| formula | symmetry | case | theory | volume [Å³/atom] | experiment |
|---|---|---|---|---|---|
| ZrFe3Si2 | C2/m, No. 12 | - | r²SCAN | 13.7 | - |
| La4TiN5 | I4, No. 79 | - | r²SCAN | 16.8 | - |
| AuScO2 | R-3m, No. 166 | - | r²SCAN | 13.8 | - |
| BaNi2P2 | I4/mmm, No. 139 | - | r²SCAN | 18.4 | - |
| V11Al4 | P42/mnm, No. 136 | - | r²SCAN | 14.0 | - |
| SrY2Se4 | Pnma, No. 62 | - | HSE06 | 27.8 | - |
| Rb2NiAuO4 | Amm2 | - | r²SCAN | 20.7 | - |
| Ca7Ru16SiO48 | Cm | - | r²SCAN | 12.6 | - |
| YZrSb | I4/mmm, No. 139 | - | PBEsol | 24.4 | - |
| Ba3Nb2O8 | R-3, No. 148 | - | r²SCAN | 17.5 | Ba3Nb2O8 (R-3m): volume = 17.29 Å³/atom (diffraction) |
| Sc4Ir7Ge6 | Im-3m, No. 229 | - | r²SCAN | 15.9 | - |
| MnIn15Se16S8 | P1, No. 1 | - | r2SCAN+rVV10 | 32.4 | - |
| Cs2MoS4 | Pnma | - | r²SCAN | 34.3 | volume = 33.24 Å³/atom (diffraction) |
| CaMoN2 | Pnma, No. 62 | non-spin-polarized | r²SCAN | 12.0 | - |
| KLaZrO4 | P4/nmm, No. 129 | - | r2SCAN+rVV10 | 15.8 | - |
| Cu3SbSe4 | Pmn21, No. 31 | - | r2SCANh | 22.5 | Cu3SbSe4 (I-42m): volume = 22.59 Å³/atom (diffraction) |